Computed values

r²SCAN+SOC gives Ti₅Ge₃ [P6₃/mcm] a density of states within about 0.4 eV of the Fermi level of 0.670 states/eV per atom.

LDA gives La7Zr [Fm-3m] a density of states within about 0.4 eV of the Fermi level of 1.653 states/eV per atom.

PBEsol gives a neutral Te self-interstitial (Teᵢ) in RuZr₆Te₂ [P31m] (27-atom supercell, referenced to the pure elements) a formation energy of 2.49 eV.

HSE06 gives a Rh atom occupying a Nb lattice site (Rh_Nb) in B-niobium(V) oxide [C2/c] (substituted fraction x = 1/8) a lattice constant a of 12.70 Å, a lattice constant b of 4.899 Å, a lattice constant c of 5.535 Å, a mean distance from the doped site to its 6 nearest neighbours of 1.958 Å and a change in volume per atom of -1.029 %.

r²SCAN+rVV10+SOC gives a Ba atom occupying a La lattice site (Ba_La) (site 2 of 2) in Ni₄Co₂La₃ [C2/m] (substituted fraction x = 1/9) a substitution energy of 1.43 eV.

PBEsol predicts that a neutral Ga-site vacancy (V_Ga) (7-fold site) in Ga₇Cu₂Y₃ [C2/m] (36-atom supercell, referenced to the pure elements) (remark: doubtful: it relaxed to a cell whose proportions differ from the given one's by over 8%) has a formation energy of 1.71 eV.

LDA predicts that a freestanding sheet of SnZrSe₄ [P2₁/m] (number of layers: 1) has an electron affinity of 5.39 eV.

r²SCAN+D3(BJ) predicts that GaP (gallium(III) phosphide) [R-3m] has a volume of 20.4 Å³ per atom. When GaP (F-43m) is measured, the volume is 20.24 Å³/atom (diffraction).

PBEsol predicts that GaAlSrS₄ [I222] has a longitudinal speed of sound in a polycrystal of 4.715 km/s, a transverse speed of sound in a polycrystal of 2.753 km/s and an elastic Debye temperature of 320.5 K.

HISS predicts that Zn3GaO4 [I-42m] has a density of states within about 0.4 eV of the Fermi level of 0.088 states/eV per atom.

r2SCAN gives neutral antisite Ti on the P sublattice (Ti_P) in TiScP [P4/nmm] (48 atoms/cell) a density of states within about 0.4 eV of the Fermi level of 0.801 states/eV per atom.

HSE06 gives Ac₂SeSH₂ [C2/m] a calculated band gap of 3.28 eV.

PBEsol predicts that Sn₂SiGeN₄ [Cm] has a formation energy of -0.29 eV per atom.

r2SCAN predicts that the MnScSi(001) surface [P4/nmm] (t_film = 13.3 Å) (remark: doubtful: it includes the strain energy of another functional's geometry) has a surface energy of 1.07 J/m².

HSE06 gives neutral antisite Pd on the Sc sublattice (Pd_Sc) (4-fold site) in PdSc₆Si₂ [P31m] (27 atoms/cell) a density of states within about 0.4 eV of the Fermi level of 0.737 states/eV per atom.

r2SCAN gives ZnMgSr₄As₄ [Cm] a mean electron effective mass of 0.17 electron masses.

PBEsol gives CsTiTeSe [Cc] (remark: doubtful: the gap is so narrow that the bands may be inverted) a mean electron effective mass of 1.64 electron masses.

HSE06 predicts that the (11-20) surface of YScCSe [P63mc] (5.4 Å film) (remark: doubtful: this k-mesh is coarse for a metal) has an electron affinity of 3.01 eV.

r²SCAN+SOC predicts that a Cd atom occupying an Au lattice site (Cd_Au) (next to 4 Ag, 2 Au and 6 Zn) in Zn₅Ag₂Au₅ [C2/m] (substituted fraction x = 1/15) has a density of states within about 0.4 eV of the Fermi level of 0.265 states/eV per atom.

HSEsol predicts that a Sr atom occupying a Ba lattice site (Sr_Ba) (14-fold site) in Mg₃Ba₂Si₄ [P-1] (substituted fraction x = 1/8) has a density of states within about 0.4 eV of the Fermi level of 0.213 states/eV per atom.

HSE06 predicts that Lu substituting for La in LaRuGeSi2 [I4mm] (1 in 9) has a density of states within about 0.4 eV of the Fermi level of 0.294 states/eV per atom.

HSE06 predicts that P substituting for Se (next to 3 Cu and 3 Hf) in Cu2HfSe3 [P-1] (1 in 12) has a calculated widest gap near the Fermi level of 0.773 eV and a calculated gap between filled and empty levels of 0.000 eV.

HSE06 gives a Sn atom occupying a Nb lattice site (Sn_Nb) (site 2 of 3) in Nb₇Ti [I4/mmm] (substituted fraction x = 1/28) a density of states within about 0.4 eV of the Fermi level of 1.043 states/eV per atom.

r²SCAN+SOC predicts that a La atom occupying a Sr lattice site (La_Sr) (14-fold site) in Al₆Sr₅ [P-6m2] (substituted fraction x = 1/20) has a density of states within about 0.4 eV of the Fermi level of 0.537 states/eV per atom.